Calculated properties

AlLu₂ScO₆ (C2/m, #12) by HSE06 => ρ 7.718 g/cm3, average distance from each atom to its closest neighbor 1.978 angstrom, lattice constant a 9.295 angstrom, unit-cell parameter b 5.374 angstrom, c 5.324 angstrom, angle between the a and c axes of the conventional cell 123.1 deg
Rh₆TaHf (P4/mmm, #123) by r²SCAN => ρ 13.79 g/cm3, average distance from each atom to its closest neighbor 2.723 angstrom, lattice constant a 5.498 angstrom, c 3.891 angstrom, average of the 12 shortest interatomic distances from the Ta site 2.734 angstrom
SnTaSbO6 (C2) by r²SCAN => ρ 7.415 g/cm3, average distance from each atom to its closest neighbor 1.953 angstrom, lattice constant a 17.27 angstrom, unit-cell parameter b 4.846 angstrom, c 5.541 angstrom, angle between the a and c axes of the conventional cell 91.31 deg
NbLaSr₂O₆ (C2/m, #12) by r²SCAN => ρ 5.503 g/cm3, average distance from each atom to its closest neighbor 2.142 angstrom, lattice constant a 10.20 angstrom, unit-cell parameter b 5.969 angstrom, c 6.018 angstrom, angle between the a and c axes of the conventional cell 124.0 deg
Ag₅Cr (Cmmm, #65) by r²SCAN => ρ 9.538 g/cm3, average distance from each atom to its closest neighbor 2.874 angstrom, lattice constant a 4.131 angstrom, unit-cell parameter b 12.28 angstrom, c 4.058 angstrom, average of the 12 shortest interatomic distances from the Ag site 2.896 angstrom
PbMgCs₂SeS₃ (Cm, #8) by HSE06 => ρ 4.360 g/cm3, average distance from each atom to its closest neighbor 2.771 angstrom, lattice constant a 6.997 angstrom, unit-cell parameter b 12.30 angstrom, c 6.894 angstrom, angle between the a and c axes of the conventional cell 120.3 deg
Sc₂SeP (R3̄m, #166) by r²SCAN => ρ 4.232 g/cm3, average distance from each atom to its closest neighbor 2.655 angstrom, lattice constant a 3.789 angstrom, c 18.92 angstrom, average of the 6 shortest interatomic distances from the P site 2.611 angstrom
RhMgRbH₆ (F4̄3m, #216) by r²SCAN => ρ 3.494 g/cm3, average distance from each atom to its closest neighbor 1.877 angstrom, lattice constant a 7.464 angstrom, average of the 12 shortest interatomic distances from the Rb site 2.647 angstrom
ordered Sr₀.₅Ca₁.₅As (Immm, #71) by r²SCAN => ρ 3.452 g/cm3, average distance from each atom to its closest neighbor 3.011 angstrom, avg. NN distance (Sr) 3.190 angstrom, avg. NN distance (Ca) 3.010 angstrom
B2 IrAl (Pm-3m), +1.5% biaxial strain in the (110) plane by r²SCAN => ρ 13.33 g/cm3, average distance from each atom to its closest neighbor 2.585 angstrom, minimum first-shell coordination distance d_min of Al 2.585 angstrom, d_max from Al to its first coordination shell 2.631 angstrom, strain perpendicular to the (110) plane -1.163 % [measured: unstrained IrAl (Pm-3m): density = 13.709 g/cm³ (X-ray)]
Al₂RhRu₂Ti (P4mm, #99) by r²SCAN => ρ 8.230 g/cm3, average distance from each atom to its closest neighbor 2.585 angstrom, lattice constant a 3.023 angstrom, c 8.985 angstrom, average of the 14 shortest interatomic distances from the Ti site 2.798 angstrom
Co₂NbSi₂ (I4/mmm, #139) by PBEsol => ρ 7.103 g/cm3, average distance from each atom to its closest neighbor 2.316 angstrom, average distance between Co and its 4 nearest neighbours 2.198 angstrom
Li3AgBr3I (Cm) by r²SCAN => ρ 3.680 g/cm3, average distance from each atom to its closest neighbor 2.584 angstrom, lattice constant a 8.614 angstrom, unit-cell parameter b 8.607 angstrom, c 7.402 angstrom, angle between the a and c axes of the conventional cell 125.5 deg
Na2ZnSnSTe3 (Cm) by r²SCAN => ρ 4.082 g/cm3, average distance from each atom to its closest neighbor 2.588 angstrom, lattice constant a 8.381 angstrom, unit-cell parameter b 8.731 angstrom, c 8.265 angstrom, angle between the a and c axes of the conventional cell 119.8 deg
Cu₂SiSeS₃ (P1, #1) by r²SCAN => ρ 4.016 g/cm3, average distance from each atom to its closest neighbor 2.189 angstrom, lattice constant a 5.063 angstrom, unit-cell parameter b 5.122 angstrom, c 6.312 angstrom, average of the 4 shortest interatomic distances from the Cu site 2.287 angstrom
Ba3AlO (Pm-3m) by r²SCAN => ρ 4.618 g/cm3, average distance from each atom to its closest neighbor 2.961 angstrom, lattice constant a 5.469 angstrom, average of the 2 shortest interatomic distances from the Ba site 2.735 angstrom
AlZn₂AuTe₄ (I4̄2m, #121) by r²SCAN => ρ 6.132 g/cm3, average distance from each atom to its closest neighbor 2.652 angstrom, lattice constant a 6.188 angstrom, c 12.23 angstrom, average of the 4 shortest interatomic distances from the Au site 2.735 angstrom
Ga₃AuMg₃Ge₂ (P6̄2m, #189) by r²SCAN => ρ 6.331 g/cm3, average distance from each atom to its closest neighbor 2.648 angstrom, lattice constant a 6.802 angstrom, c 4.086 angstrom, average of the 9 shortest interatomic distances from the Au site 2.702 angstrom
Rh₂LaGe₂ (I4/mmm, #139) by PBEsol => ρ 8.941 g/cm3, average distance from each atom to its closest neighbor 2.606 angstrom, lattice constant a 4.151 angstrom, c 10.56 angstrom, average of the 4 shortest interatomic distances from the Rh site 2.451 angstrom [measured: a = 4.184, c = 10.541 Å (CeAl2Ga2 type)]
InHf₂N (P6₃/mmc, #194) by r²SCAN => ρ 12.05 g/cm3, average distance from each atom to its closest neighbor 2.454 angstrom, lattice constant a 3.235 angstrom, c 14.77 angstrom, average of the 3 shortest interatomic distances from the Hf site 2.247 angstrom [measured: c = 14.74 Å (Cr2AlC type)]
WIr2Ga (P4/mmm) by PBEsol => ρ 18.61 g/cm3, average distance from each atom to its closest neighbor 2.660 angstrom, lattice constant a 2.815 angstrom, c 7.184 angstrom, average of the 12 shortest interatomic distances from the W site 2.754 angstrom
PbZnAg₂O₄ (I4̄, #82) by r²SCAN => ρ 7.429 g/cm3, average distance from each atom to its closest neighbor 2.069 angstrom, lattice constant a 5.330 angstrom, c 8.689 angstrom, average of the 4 shortest interatomic distances from the O site 2.187 angstrom
MoHfWO₆ (P1, #1) by PBEsol (remark: not the ground state) => ρ 5.569 g/cm3, average distance from each atom to its closest neighbor 1.848 angstrom, lattice constant a 4.982 angstrom, average of the 4 shortest interatomic distances from the Mo site 1.832 angstrom
CrFe₂Ti (P4/mmm, #123) by r²SCAN (remark: doubtful) => ρ 6.844 g/cm3, average distance from each atom to its closest neighbor 2.528 angstrom, lattice constant a 2.931 angstrom, c 5.974 angstrom, average of the 13 shortest interatomic distances from the Fe site 2.690 angstrom
Sn₈Ni₂AuPd (I4/mmm, #139) by r²SCAN => ρ 8.623 g/cm3, average distance from each atom to its closest neighbor 2.746 angstrom, lattice constant a 6.362 angstrom, c 13.04 angstrom, average distance between Pd and its 8 nearest neighbours 2.803 angstrom, average distance between Au and its 8 nearest neighbours 2.852 angstrom
CuSnBi (P63mc) by r²SCAN => ρ 8.736 g/cm3, average distance from each atom to its closest neighbor 2.711 angstrom, lattice constant a 4.341 angstrom, c 9.113 angstrom, average of the 3 shortest interatomic distances from the Sn site 2.655 angstrom
YGaInP₃ (P6₃mc, #186) by r²SCAN => ρ 3.942 g/cm3, average distance from each atom to its closest neighbor 2.497 angstrom, lattice constant a 4.133 angstrom, c 20.86 angstrom, average of the 4 shortest interatomic distances from the Y site 2.675 angstrom
AlPt₂HfCa (I4̄m2, #119) by r²SCAN => ρ 10.23 g/cm3, average distance from each atom to its closest neighbor 2.755 angstrom, lattice constant a 4.215 angstrom, c 11.62 angstrom, average of the 8 shortest interatomic distances from the Hf site 2.804 angstrom
ordered Cd₀.₅Zn₀.₅AlInO₄ (Cm, #8) by HSE06 => ρ 5.996 g/cm3, average distance from each atom to its closest neighbor 1.925 angstrom, lattice constant a 10.45 angstrom, unit-cell parameter b 6.234 angstrom, c 6.101 angstrom, angle between the a and c axes of the conventional cell 124.8 deg
RuMnSrP₂ (I4̄m2, #119) by PBEsol (remark: not the ground state) => ρ 5.951 g/cm3, average distance from each atom to its closest neighbor 2.460 angstrom, lattice constant a 3.938 angstrom, c 11.00 angstrom, average of the 4 shortest interatomic distances from the Ru site 2.270 angstrom
KMgSb (P4/nmm) by r²SCAN => ρ 3.206 g/cm3, average distance from each atom to its closest neighbor 3.157 angstrom, lattice constant a 4.821 angstrom, c 8.252 angstrom, average of the 13 shortest interatomic distances from the K site 3.855 angstrom [measured: a = 4.812, c = 8.202 Å]
IrScMgGe (F4̄3m, #216) by r²SCAN => ρ 8.693 g/cm3, average distance from each atom to its closest neighbor 2.747 angstrom, lattice constant a 6.344 angstrom, average of the 8 shortest interatomic distances from the Ge site 2.747 angstrom